With PBEsol, we obtain for grossite Al4CaO7 (temperature: 300) a lattice thermal conductivity along c at 300 K by the Boltzmann equation in PBEsol of 7.07 W/(m K).

With r²SCAN, we obtain for Zr3B4 (Immm) a shear modulus of 169 GPa and a Young's modulus of 395 GPa.

Calculations on Heusler AlCu2Hf with r²SCAN yield a shear modulus of 59 GPa and a Young's modulus of 157 GPa.

Calculations on the (30-1) surface of Cu2In2SeS3 (C2) with r²SCAN+rVV10 yield a surface energy of 0.67 J/m².

With r²SCAN+rVV10, we obtain for the (10-11) surface of 3R-CaSi2 (R-3m) a surface energy of 1.16 J/m².

Calculations on CHfTi2 (C2/m) with r²SCAN, from the Fermi surface yield a mean plasma frequency of 2.13 eV.

Calculations on the (001) surface of N3SrW (P1) with r²SCAN (remark: may be polar) yield a surface energy of 1.16 J/m².

In the lab, CrNbO4 (alloy, P42/mnm) shows a bulk modulus of 180 GPa. Calculations on CrNbO4 (C2/m) with r²SCAN+U yield a bulk modulus of 162 GPa.